Computed values

crystal & symmetry & case & functional & computed E$_{g}$ [eV] & experimental value \\
\hline
Al2B3P4As & R3m & - & r²SCAN+D4 & 0.7 & - \\
(100) SrPd$_{4}$Bi$_{2}$ surface & P4$_{2}$/mnm, no. 136 & 12.3 Å slab & GGA-PBEsol & 0.0 & - \\
Ag$_{3}$PS$_{4}$ & Pmn2$_{1}$, no. 31 & - & HSE06 & 2.3 & optical gap = 2.43 eV (at room temperature, by diffuse reflectance) \\
K$_{2}$SnBr$_{4}$ & C2/m, no. 12 & - & HSEsol & 3.0 & - \\
CsAuTeSe$_{2}$ & C2/c, no. 15 & - & OFR2 & 1.3 & - \\
Au3In & - & (001) film, about 10 Å thick, with Sb for the outermost In & HSE06 & 0.0 & - \\
Rh$_{2}$In$_{2}$Sn & P4/mbm, no. 127 & - & v2-sregTM & 0.0 & - \\
HfS2 & Fd-3m & (001) surface, 12.8 Å film & GGA-PBEsol & 0.5 & bulk HfS2 (phase not stated): band gap = 2.0 eV (bulk) \\
(11$\bar{2}$0) ordered Cd$_{0.8}$Zn$_{0.2}$S surface & R3m, no. 160 & 6.1 Å slab & HISS & 3.3 & - \\
MgCd4O5 & I4/m & (001) surface, 9.2 Å film & HSE06 & 1.6 & - \\
(010) YRhGa surface & Pnma, no. 62 & 8.5 Å slab & GGA-PBEsol & 0.0 & - \\
ordered Cu$_{2}$ZnSn$_{0.5}$Ge$_{0.5}$Se$_{0.5}$S$_{1.5}$Te$_{2}$ & Cm, no. 8 & - & HSE03 & 0.2 & - \\
Y$_{2}$PdGe$_{2}$ & P4/mbm, no. 127 & - & r²SCAN+SOC & 0.0 & - \\
Ge$_{6}$AsNO$_{8}$F$_{6}$ & R3, no. 146 & - & LDA & 2.4 & - \\
LaCsSeTe & R3m, no. 160 & - & HSE06 & 2.4 & - \\
TaSn$_{2}$S$_{6}$ & C2/m, no. 12 & two-dimensional crystal, 2 layers thick & r²SCAN+D3(BJ) & 0.0 & - \\
Nb2PtGa3 & P63/mmc & (10-10) surface, 13.4 Å film & r²SCAN+rVV10+SOC & 0.0 & - \\
Pt4Zn3Ga & I4/mmm & (100) surface, 8.0 Å film & HISS & 0.0 & - \\
Te$_{4}$Bi$_{3}$AsCl$_{4}$ & Cm, no. 8 & - & HSE06+D3 & 1.5 & - \\
(11$\bar{2}$0) Ag$_{2}$Cu$_{7}$ surface & P$\bar{3}$1m, no. 162 & 6.8 Å slab & r²SCAN+D3(BJ)-ATM & 0.0 & - \\
Mg$_{2}$MnI$_{6}$ & P$\bar{3}$1m, no. 162 & two-dimensional crystal, 1 monolayer & HISS & 4.6 & - \\
Sc4Au2HgAl & C2/m & - & r²SCAN+D3(BJ) & 0.0 & - \\
Ba$_{2}$Au$_{2}$Sn & Immm, no. 71 & - & vdW-DF3-opt2 & 0.0 & - \\
zinc-blende CdS & F-43m & - & HSE06@PBE & 2.1 & band gap = 2.4 eV (sphalerite) \\
CdMg$_{4}$ZnTe$_{6}$ & Cm, no. 8 & - & HSE06@PBE & 2.6 & - \\
(11$\bar{2}$0) ordered Cd$_{0.75}$Zn$_{0.25}$S$_{0.75}$Te$_{0.25}$ surface & P3m1, no. 156 & 10.3 Å slab & HISS & 2.4 & - \\
(001) Zn$_{2}$NI surface & Pnma, no. 62 & 11.8 Å slab & HISS & 3.4 & - \\
(100) V$_{3}$Cu surface & Cmmm, no. 65 & 9.2 Å slab & HSE06 & 0.0 & - \\
ferroelectric CsH$_{2}$AsO$_{4}$ & - & - & HSE06 & 6.0 & - \\
(100) TiMoSi$_{4}$ surface & C2/m, no. 12 & 13.5 Å slab & r²SCAN-L & 0.0 & - \\
K$_{2}$CdGeSe$_{4}$ & I$\bar{4}$2m, no. 121 & - & PBEsol+D3(BJ) & 1.9 & - \\
(100) Cu$_{5}$Ge surface & C2/m, no. 12 & 3.8 Å slab & GGA-PBEsol & 0.0 & - \\